When InAlFe3Si3 [P-1] (ε_biax = +2% in the (001) plane, all other strains zero) is calculated with GW (G0W0 from HSE06), the calculated smallest direct gap is 1.143 eV.
We ran HSE06 on ordered AlP0.2Sb0.8 [R3m] (+1.5% equibiaxial strain in (0001)) and found that its calculated smallest direct gap is 0.875 eV, its directionally averaged hole effective mass (harmonic mean) is 0.220 m_e, its strain energy is 4.863 meV atom⁻¹ and its average in-plane stress (tensile positive) is 1.880 GPa.
We ran HISS on CS2 [P4_2/mnm] and found that its calculated smallest direct gap is 4.153 eV.
We ran rVV10 on C18H16Cl2N4O2S2 [P-1] and found that its calculated smallest direct gap is 2.328 eV.
When AsCl3 [R-3] (under 1.5 GPa) is calculated with B1WC, the calculated smallest direct gap is 4.797 eV.
When a sheet of Ge2SeTe (-1.5% biaxial strain in its plane) is calculated with evGW0@PBEsol, the calculated smallest direct gap is 0.769 eV.
As measured, unstrained InSe (P63/mmc) has a band gap of 1.27 eV (300 K, optical absorption). We ran B3PW91 on beta-InSe (applied [1-100]–[11-20] shear of +3.6%) and found that its calculated smallest direct gap is 1.570 eV.
When ScTeCl [Pmmn] is calculated with B1WC, the calculated smallest direct gap is 1.521 eV.
We ran HSE06+D3(BJ) on CBr4 phase II (under 2 GPa) and found that its calculated smallest direct gap is 3.927 eV and its directionally averaged hole effective mass (harmonic mean) is 3.708 m_e.
When SnBeCdMgS4 [I-4] is calculated with TASK, the calculated smallest direct gap is 2.333 eV.
When BiLa6SbO6 [Cm] is calculated with r2SCAN, the calculated smallest direct gap is 0.960 eV.
We ran DD-r2SCANH+SOC on C3H9In [P4_2/n] (under 1.5 GPa) and found that its calculated smallest direct gap is 6.153 eV.
We ran r2SCANh on La2SeH4 [R-3m] and found that its calculated smallest direct gap is 3.051 eV.
We ran SOGGA11-X on LiNaFr2Se2 [P-4m2] and found that its calculated smallest direct gap is 4.445 eV.
When ScYO3 [Pnma] is calculated with GW (G0W0 from r2SCAN), the calculated smallest direct gap is 6.863 eV and the median photon energy hν for optical transitions is 10.86 eV.
When Sr2SiCN4 [C2/m] (ε_biax = -2.4% in the (001) plane, all other strains zero) is calculated with r2SCAN, the calculated smallest direct gap is 2.029 eV.
When Zn2Ag3CuSi2S8 [P1] (uniaxially strained by +2% along [010]) is calculated with r2SCAN, the calculated smallest direct gap is 1.667 eV.
When PbTl2HgBr4 [C2/m] (-1% equibiaxial strain in (100)) is calculated with HSE06, the calculated smallest direct gap is 2.912 eV.
When orthorhombic ZrCaO3 is calculated with HSE06, the calculated smallest direct gap is 5.588 eV and the median photon energy hν for optical transitions is 9.960 eV.
We ran QSGW on PF3 [Ama2] and found that its calculated smallest direct gap is 11.57 eV.
When unstrained SiO2 (P42/mnm) is measured, the optical gap is 8.75 eV (single crystal, 290 K, optical absorption threshold). We ran r2SCAN on SiO2 [Cc] (+0.75% equibiaxial strain in (001)) and found that its calculated smallest direct gap is 6.300 eV.
When Sn3SeTe2 [P-3m1] is calculated with LAK, the calculated smallest direct gap is 0.293 eV.
When 2H-GeC is calculated with GW (G0W0 from PBE), the calculated smallest direct gap is 3.930 eV.
We ran EV93 on Al4B3P3As4 [R3m] and found that its calculated smallest direct gap is 0.636 eV.